Within DFT-PBE, rock-salt CdTe (space group Fm-3m) is found to have a density of states within about 0.2 eV of the Fermi level of 0.436 states/eV per atom, a mean Fermi velocity of 5.435 10⁵ m/s, a shear modulus (Hill average) of 19.53 GPa, a Young's modulus (Hill average) of 51.46 GPa, an energy relative to the wurtzite structure of 176.8 meV/atom and a Poisson's ratio (Hill average) of 0.318. When CdTe (F-43m) is measured, the shear modulus is 14.2 GPa. When CdTe (zincblende, F-43m) is measured, the Young's modulus is 37 GPa and the Poisson's ratio is 0.41. AuZn (space group Pm-3m) (on the lattice of CuZn) was studied in DFT-r2SCAN, where its density of states within about 0.2 eV of the Fermi level equals 0.196 states/eV per atom and its mean Fermi velocity equals 15.91 10⁵ m/s. CoPdCu (space group P-3m1) was studied in LAK, where its density of states within about 0.2 eV of the Fermi level equals 0.656 states/eV per atom, its spin polarisation near the Fermi level equals -58.08 % and its largest spin moment on one atom equals 2.097 μB. bismuth vanadium oxide (BiVO3) (space group P4mm) was studied in DFT (LDA), where its density of states within about 0.2 eV of the Fermi level equals 0.460 states/eV per atom, its spin polarisation near the Fermi level equals 82.16 % and its largest spin moment on one atom equals 1.795 μB. Within revPBE, Ag3SbTe4 (space group Pm-3m) (remark: doubtful) is found to have a density of states within about 0.2 eV of the Fermi level of 0.446 states/eV per atom. Ti3Cu2Al2 intermetallic (space group I4mm) (biaxially strained by -4.5% in the (001) plane) was studied in DFT-PBEsol, where its density of states within about 0.2 eV of the Fermi level equals 0.688 states/eV per atom, its energy relative to the unstrained cell equals 28.08 meV/atom and its mean in-plane stress, positive in tension equals -7.186 GPa. Within AM05, Ni2In-type InCu2 (same cell size and shape as Ni2In) is found to have a density of states within about 0.2 eV of the Fermi level of 0.168 states/eV per atom. WNbO4 (space group Cmmm) (at 4 GPa) was studied in DFT-PBE, where its density of states within about 0.2 eV of the Fermi level equals 0.510 states/eV per atom. Cd2Zn intermetallic (space group I4/mmm) was studied in DFT-PBEsol, where its density of states within about 0.2 eV of the Fermi level equals 0.356 states/eV per atom and its mean Fermi velocity equals 12.92 10⁵ m/s. Pd (space group Fm-3m) was studied in DFT-PBEsol, where its density of states within about 0.2 eV of the Fermi level equals 2.136 states/eV per atom, its mean Fermi velocity equals 2.930 10⁵ m/s, its shear modulus (Hill average) equals 52.75 GPa, its Young's modulus (Hill average) equals 145.9 GPa, its elastic constant C11 equals 246.6 GPa and its elastic constant C12 equals 187.1 GPa. In the lab, it shows a shear modulus of 44.1 GPa (polycrystal, 293 K), a Young's modulus of 117 GPa (fcc), a C11 of 227.1 GPa (fcc, 298 K) and a C12 of 173 GPa (fcc). Within DFT-r2SCAN, L10 FePd (space group P4/mmm) (at 7.5 GPa) is found to have a density of states within about 0.2 eV of the Fermi level of 0.583 states/eV per atom, a mean Fermi velocity of 5.243 10⁵ m/s, a spin polarisation near the Fermi level of -56.87 % and a largest spin moment on one atom of 3.184 μB. In the lab, FePd (P4/mmm) at ambient pressure shows an ordered moment of 3.01 μB (for Fe, extrapolated from room temperature to 0 K, by neutron diffraction). Within DFT-r2SCAN, LaErPAs (space group R3m) (+1.5% uniaxial strain along [0001]) (remark: doubtful) is found to have a density of states within about 0.2 eV of the Fermi level of 1.257 states/eV per atom and a spin polarisation near the Fermi level of -90.07 %. Mg2Sn intermetallic (space group P63/mmc) (same cell size and shape as Ti2Sn) was studied in RPBE (remark: doubtful), where its density of states within about 0.2 eV of the Fermi level equals 0.230 states/eV per atom. Ti2AgIn (space group P4mm) was studied in DFT (LDA), where its density of states within about 0.2 eV of the Fermi level equals 0.996 states/eV per atom and its mean Fermi velocity equals 2.575 10⁵ m/s. Within WC, MgMnGe (space group P4/nmm) is found to have a density of states within about 0.2 eV of the Fermi level of 0.567 states/eV per atom, a spin polarisation near the Fermi level of -23.72 % and a largest spin moment on one atom of 2.094 μB. Measurements on MgMnGe (P4/nmm) find an ordered moment of 2.9 μB (powder, for Mn, 2 K, neutron diffraction). Within DFT-PBE, sodium iron oxide (NaFe2O3) (space group P-3m1) (-0.75% strain applied along the [1-100] axis) (remark: not the ground state; doubtful) is found to have a density of states within about 0.2 eV of the Fermi level of 0.352 states/eV per atom and a spin polarisation near the Fermi level of -97.10 %.